Computed values

[B3LYP] BaZrN₂ (space group P4/nmm): calculated band gap = 2.6 eV [expt.: band gap = 1.97 eV (polycrystal, optical absorption edge)]
[r²SCAN] Ti3N (space group P6322): bulk modulus = 169 GPa
[PBEsol+U] CsYFeS₃ (space group Cmcm): highest vibration at Γ, without the longitudinal shift = 321 cm⁻¹, frequency of the strongest infrared line = 186 cm⁻¹, share of the strongest infrared line in the strength of all = 35 %, strength of the strongest infrared line = 1038 km/mol per formula unit, strength per volume of all the infrared lines = 18.79 km/mol per Å³
[r²SCAN] BeB₂S₄ (space group P4₂/m): density = 1.57 g/cm³, energy above competing phases = 142 meV/atom, cohesive energy = 4.56 eV/atom
[r²SCAN] CsKMgCl₄ (space group Pnma): formation energy = -2.2 eV/atom
[r²SCAN] In4As3P (space group Pmm2): electronic permittivity by r2SCAN = 12.07
[r²SCAN] V₃Fe₂SiN (space group Fd3̄m), no spin: density = 6.86 g/cm³, cohesive energy = 5.31 eV/atom, states at Fermi level = 0.90 per eV per atom
[Boltzmann equation in PET-MAD, on a structure that the potential relaxed and DFT didn't] Sr₈Ag₃Ga₇Ge₃₆ (space group R3), temperature: 300: share of the lattice thermal conductivity that is tunnelling between modes at 300 K by the Boltzmann equation in a learned potential = 60.13 %, share of the heat-carrying phonons' scattering that is by four-phonon collisions at 300 K by the Boltzmann equation in a learned potential = 7.0 %, free path beyond which half of the heat is carried at 300 K by the Boltzmann equation in a learned potential = 2.9 nm, lattice thermal conductivity along a at 300 K by the Boltzmann equation in a learned potential = 0.38 W/(m K), lattice thermal conductivity along b at 300 K by the Boltzmann equation in a learned potential = 0.38 W/(m K), lattice thermal conductivity along c at 300 K by the Boltzmann equation in a learned potential = 0.39 W/(m K)
[r²SCAN+rVV10] Cu₂HgSnSe₄ (space group P4̄m2): density = 6.43 g/cm³, energy above competing phases = 94 meV/atom, cohesive energy = 3.12 eV/atom, states at Fermi level = 0.28 per eV per atom [expt.: Cu2HgSnSe4 (tetragonal, I-42m): density = 6.45 g/cm³]
[r²SCAN] ordered Ta₀.₅Nb₀.₅N (space group P6̄): volume = 11 Å³/atom
[r²SCAN] PbMoO₄ (space group P2₁/c): formation energy = -1.9 eV/atom [expt.: PbMoO4 (wulfenite, I41/a): formation enthalpy = -1051.9 kJ/mol (298.15 K)]
[PBEsol, with HSE06's band energies] BiMgSbO₆ (space group P4₂nm), carriers: electrons: electron mobility from full matrix elements, along the best axis = 370 cm²/(V s), electron mobility in the basal plane, where the crystal is tetragonal, trigonal or hexagonal = 280 cm²/(V s), electron mobility along c, where the crystal is tetragonal, trigonal or hexagonal = 370 cm²/(V s), weighted electron mobility, the mobility times the density-of-states mass to the power 3/2 = 44 cm²/(V s), momentum relaxation time of electrons = 50 fs, size of the Seebeck coefficient with 10¹⁸ electrons per cm³, by that model = 280 μV/K
[r²SCAN] Fe₃Co₂Ir₃ (space group R3̄m): density = 13.73 g/cm³, energy above competing phases = 59 meV/atom, cohesive energy = 5.71 eV/atom, states at Fermi level = 0.58 per eV per atom
[Boltzmann equation in PET-MAD, on a structure that the potential relaxed and DFT didn't] Fr₂Si₄O₉ (space group P1̄), temperature: 300: mean lattice thermal conductivity at 300 K by the Boltzmann equation in a learned potential = 0.73 W/(m K), lattice thermal conductivity in its best direction at 300 K by the Boltzmann equation in a learned potential = 0.98 W/(m K), lattice thermal conductivity in its worst direction at 300 K by the Boltzmann equation in a learned potential = 0.32 W/(m K), ratio of the best direction's lattice thermal conductivity to the worst's at 300 K by the Boltzmann equation in a learned potential = 3.09, mean lattice thermal conductivity with one isotope of each element at 300 K by the Boltzmann equation in a learned potential = 0.74 W/(m K), mean width of the phonons, as a share of their frequency, at 300 K by the Boltzmann equation in a learned potential = 6.32 %
[r²SCAN] K₂SnSi₃O₉·H₂O (space group P2₁2₁2₁): formation energy = -2.4 eV/atom
[r²SCAN+rVV10] KBaCu₂Sb₂ (111̄) (space group P2₁/c): work function = 3.5 eV